r2SCAN predicts that PrTiO2S (P4/mmm) (remark: not the ground state) has a density of states within about 0.2 eV of the Fermi energy of 0.781 states/eV per atom, a spin polarization near E_F of 66.05 % and a maximum local spin moment of 2.172 Bohr magnetons.

LDA gives CoNi3GeSi3 (Pm) (-1.2% biaxial strain in the (001) plane) a density of states within about 0.2 eV of the Fermi energy of 0.267 states/eV per atom, an energy relative to the unstrained structure of 3.477 meV atom⁻¹ and a mean in-plane stress σ_∥ (positive = tensile) of -4.021 GPa.

PBE predicts that Na2CuNbO4 (P-6m2) (at 6 GPa) has a density of states within about 0.2 eV of the Fermi energy of 0.206 states/eV per atom.

r2SCAN gives a 2D sheet of GaSb (remark: doubtful) a density of states within about 0.2 eV of the Fermi energy of 0.071 states/eV per atom.

r2SCAN+D3(BJ) predicts that B1-MoN (Fm-3m) has a density of states within about 0.2 eV of the Fermi energy of 0.827 states/eV per atom, an avg. Fermi velocity v_F of 6.158 10⁵ m/s and a ΔE relative to P63/mmc of 419.1 meV atom⁻¹.

r2SCAN+rVV10 predicts that Pd3AlPb2I2 (Imm2) (remark: doubtful: the k-mesh, or the interpolation on it, may be too coarse) has a density of states within about 0.2 eV of the Fermi energy of 0.319 states/eV per atom.

PBE gives hexagonal WC (P-6m2) (at 8 GPa) a density of states within about 0.2 eV of the Fermi energy of 0.142 states/eV per atom, a direction-averaged Drude plasma frequency of 3.220 eV, an in-plane Drude plasma frequency of 3.242 eV, an unscreened plasma frequency along c of 3.175 eV, a ⟨ρλ⟩ (orientational average) of 25.85 10⁻¹⁶ Ω m² and a basal-plane ρλ of 24.59 10⁻¹⁶ Ω m².

PBEsol gives ZrNb (P21/m) a density of states within about 0.2 eV of the Fermi energy of 1.459 states/eV per atom and an avg. Fermi velocity v_F of 3.174 10⁵ m/s.

PBEsol gives a 2D sheet of TiPbPBr (on the lattice of ZrPbPBr) a density of states within about 0.2 eV of the Fermi energy of 0.653 states/eV per atom, a spin polarization near E_F of 12.54 % and a maximum local spin moment of 0.241 Bohr magnetons.

PBEsol gives cubic perovskite SrNbO3 (Pm-3m) (-1.5% uniaxial strain along [110]) (remark: doubtful) a density of states within about 0.2 eV of the Fermi energy of 0.245 states/eV per atom.

PBE predicts that MnCuGa2 (P4/mmm) has a density of states within about 0.2 eV of the Fermi energy of 0.380 states/eV per atom, an avg. Fermi velocity v_F of 5.117 10⁵ m/s, a spin polarization near E_F of 19.02 % and a maximum local spin moment of 2.395 Bohr magnetons.

LDA gives AuAlO2 (P4/mmm) (remark: doubtful: the average over energy may be far from the value at the Fermi level itself, and can even change the other way) a density of states within about 0.2 eV of the Fermi energy of 0.511 states/eV per atom.

PBE gives Cu5Co3 (P-6m2) (at 8 GPa) a density of states within about 0.2 eV of the Fermi energy of 1.126 states/eV per atom, a spin polarization near E_F of -72.91 % and a maximum local spin moment of 1.598 Bohr magnetons.

PW91 predicts that Ni3Cu (I4/mmm) has a density of states within about 0.2 eV of the Fermi energy of 1.188 states/eV per atom, an avg. Fermi velocity v_F of 2.189 10⁵ m/s, a spin polarization near E_F of -65.94 % and a maximum local spin moment of 0.545 Bohr magnetons.

r2SCAN+rVV10 gives SnTiO2S (P4/mmm) a density of states within about 0.2 eV of the Fermi energy of 0.072 states/eV per atom.

WC predicts that Sb2FeAlO6 (C2/m) has a density of states within about 0.2 eV of the Fermi energy of 0.299 states/eV per atom and a spin polarization near E_F of -62.56 %.

PW91 predicts that Hf2TiCN2 (I4mm) (-0.5% biaxial strain in the (001) plane) has a density of states within about 0.2 eV of the Fermi energy of 0.308 states/eV per atom.

PBE gives TiTaB2 (R-3m) (on the lattice of TiTaC2) a density of states within about 0.2 eV of the Fermi energy of 0.320 states/eV per atom, an avg. Fermi velocity v_F of 7.292 10⁵ m/s, a direction-averaged Drude plasma frequency of 6.619 eV, an in-plane Drude plasma frequency of 6.606 eV, an unscreened plasma frequency along c of 6.645 eV and a ⟨ρλ⟩ (orientational average) of 8.506 10⁻¹⁶ Ω m².

PBE predicts that LiHfZr2 (Pmm2) (at 1.5 GPa) has a density of states within about 0.2 eV of the Fermi energy of 1.183 states/eV per atom.

LDA predicts that Ti2Ni2GeSi3 (Pm) has a density of states within about 0.2 eV of the Fermi energy of 0.586 states/eV per atom.

PBEsol+U gives TiWO5 (Amm2) (-1.2% biaxial strain in the (010) plane) a density of states within about 0.2 eV of the Fermi energy of 0.083 states/eV per atom, an energy relative to the unstrained structure of 5.808 meV atom⁻¹ and a mean in-plane stress σ_∥ (positive = tensile) of -6.114 GPa.

LDA gives Ni3HgC (Pm-3m) a density of states within about 0.2 eV of the Fermi energy of 0.744 states/eV per atom.

optB88-vdW gives Sn3SiGe4 (P-43m) (-2.4% biaxial strain in the (001) plane) a density of states within about 0.2 eV of the Fermi energy of 0.017 states/eV per atom.

AM05 predicts that TaNb2P3 (P-3m1) has a density of states within about 0.2 eV of the Fermi energy of 0.719 states/eV per atom.

r2SCAN gives NbV2MoS6 (R3) (remark: doubtful: it relaxed to a cell whose proportions differ from the given one's by over 8%) a density of states within about 0.2 eV of the Fermi energy of 0.692 states/eV per atom, a spin polarization near E_F of 19.61 % and a maximum local spin moment of 1.917 Bohr magnetons.

PBE predicts that L12 Ag3Au has a density of states within about 0.2 eV of the Fermi energy of 0.255 states/eV per atom, an avg. Fermi velocity v_F of 10.90 10⁵ m/s, a polycrystalline shear modulus in the Voigt-Reuss-Hill approximation of 30.08 GPa, a Young's modulus E in the Hill approximation of 82.42 GPa, a c11 of 128.4 GPa and a c12 of 94.51 GPa.

r2SCAN gives GaBAsBi (R3m) a density of states within about 0.2 eV of the Fermi energy of 0.350 states/eV per atom.

LDA gives WNbS4 (P-6m2) (on the lattice of WReS4) a density of states within about 0.2 eV of the Fermi energy of 0.409 states/eV per atom.

PBE predicts that SrAg2As2 (P4/nmm) has a density of states within about 0.2 eV of the Fermi energy of 0.298 states/eV per atom.

WC predicts that MoFeB2 (I41md) has a density of states within about 0.2 eV of the Fermi energy of 0.470 states/eV per atom, a spin polarization near E_F of -25.85 % and a maximum local spin moment of 1.686 Bohr magnetons.

LDA predicts that fcc Ni has a density of states within about 0.2 eV of the Fermi energy of 1.669 states/eV per atom, an avg. Fermi velocity v_F of 2.821 10⁵ m/s, a spin polarization near E_F of -77.28 %, a polycrystalline shear modulus in the Voigt-Reuss-Hill approximation of 110.9 GPa, a Young's modulus E in the Hill approximation of 290.3 GPa and a c11 of 342.5 GPa. In experiments on Ni (Fm-3m), the shear modulus is 76 GPa (typical value), the Young's modulus is 199.5 GPa (fcc) and the C11 is 261.2 GPa (0 K).

PBE gives K2NiF4-type Sr2RuO4 (+2% biaxial strain in the (100) plane) a density of states within about 0.2 eV of the Fermi energy of 0.482 states/eV per atom, a spin polarization near E_F of 5.72 %, an energy relative to the unstrained structure of 6.611 meV atom⁻¹ and a mean in-plane stress σ_∥ (positive = tensile) of 3.798 GPa.